DFT results

monoclinic GaN6Sc5 (C2/m) by PBE => m_e* 0.27 m_e
trigonal Al3As5Ga3Sb (P3m1) by PBE => formation energy -0.34 eV atom⁻¹
hexagonal CSi5 (P-6m2) by r2SCAN => DOS within ~0.4 eV of E_F 0.101 states/eV per atom
CaMn3V4O12 (Cm) by PBE+U => average volume per atom 10.7 Å³ per atom
monoclinic ordered Mg0.25Cd0.25Zn0.5Te (Pm) by RPBE+D3 => hole effective mass (harmonic mean over directions) 0.285 m_e
orthorhombic Ba4O10PtTi2 (Cmce), under uniaxial strain of +2% in the [010] direction by HSE06 => calculated lowest direct bandgap 3.737 eV
HfPtSi2 (Pmc21), -1.2% biaxial strain in the (010) plane by r2SCAN => calculated VBM–CBM gap 0.00 eV
GaInPSb (Pmm2), -2% biaxial strain in the (001) plane by PET-OMAD-S (machine-learned potential) => lowest zone-center optical phonon frequency (negative if imaginary) 52.89 cm-1
BiSi3 (Im-3m), +2% biaxial strain in the (001) plane by SevenNet-0 (machine-learned potential) => elastic strain energy 9.633 meV per atom, mean biaxial stress (tension positive) 3.597 GPa
proustite (Ag3AsS3), under uniaxial strain of +3% in the [0001] direction by LDA => calculated lowest direct bandgap 1.279 eV; vs lab value: unstrained Ag3AsS3 (R3c): smallest direct gap 2.17 eV (optical absorption)
cubic O3SrTi, (001) biaxial strain, ε_∥ = +3%, ε_⊥ = 0 by PBEsol => calculated VBM–CBM gap 1.66 eV; vs lab value: unstrained O3SrTi (Pm-3m): band gap 3.2 eV (bulk)
defect chalcopyrite Ga2Se4Zn (I-4) by PBE+D3(BJ) => m_e* 0.14 m_e
Hf2ZrTi3N6 (Cm), -1% biaxial strain in the (001) plane by MACE-MPA-0 (machine-learned potential) => elastic strain energy 3.060 meV per atom, mean biaxial stress (tension positive) -4.505 GPa
monoclinic AgIn (Pm) by r2SCAN => d_min(In–first shell) 2.865 Å, largest In–ligand distance in the first coordination shell 4.039 Å
Mo4S3Te5 (P3m1) by rVV10 => lattice parameter a 3.451 Å, c 26.99 Å, D_calc 6.670 g/cc, average nearest-neighbor distance 2.612 Å
trigonal I6Pb2Sn (P-3m1) by rVV10 => lowest zone-center optical phonon frequency (negative if imaginary) 15.84 cm-1